We ran PET-OMAD-S (machine-learned potential) on YAgSe2 in C2/m and found that its V/N is 25.0 A^3/atom.
When Lu<sub>6</sub>AsS<sub>4</sub> in Cmcm is calculated with SevenNet-l3i5 (machine-learned potential), the V/N is 20.9 A^3/atom.
We ran HSE on ordered CaI<sub>1.5</sub>Br<sub>0.5</sub> in P-3m1 and found that its V/N is 35.9 A^3/atom.
As measured, AgAlS2 (P3m1) has a volume of 18.14 Å³/atom (diffraction). We ran r²SCAN on AgAlS<sub>2</sub> in P3m1 and found that its V/N is 18.3 A^3/atom.
We ran PET-OMAD-S (machine-learned potential) on Nb<sub>6</sub>AlPb in Pm-3 and found that its V/N is 17.9 A^3/atom.
We ran r²SCAN on ScMnGe in Pnma (remark: not the ground state) and found that its V/N is 17.6 A^3/atom.
We ran SCAN+rVV10 on PbRu<sub>2</sub>S<sub>6</sub> in P-31m (under 4 GPa) and found that its V/N is 17.8 A^3/atom.
We ran HSE06+D3 on C<sub>5</sub>H<sub>4</sub>F<sub>2</sub>OS<sub>2</sub> in C2/c ((100) biaxial strain, ε = +1.5%) and found that its V/N is 13.5 A^3/atom.